Benchmark for NdZnSbO (P4/nmm)

Lattice constant a. Experiment gives 4.158 Å (powder, 293 K, X-ray diffraction) and 4.159 Å (ZrCuSiAs type, tetragonal, 300 K, X-ray diffraction). Calculations give 4.052 Å with DFT (LDA).

Lattice constant c. Measurements give 9.454 Å (ZrCuSiAs type, tetragonal, 300 K, X-ray diffraction). Calculations give 9.326 Å with DFT (LDA).